First-principles data

crystal	space group	method	mean atomic volume [Å³ per atom]	measured
Lu2C	No. 164	DFT-r2SCAN	20.8	-
Y2AuIn	P4/mmm	r2SCAN+rVV10+SOC	24.4	-
TaIrCo4	F-43m	PET-OMat-S (machine-learned potential)	12.4	-
CuNbO3	No. 12	DFT-PBEsol	13.8	volume = 13.54 Å³/atom (diffraction)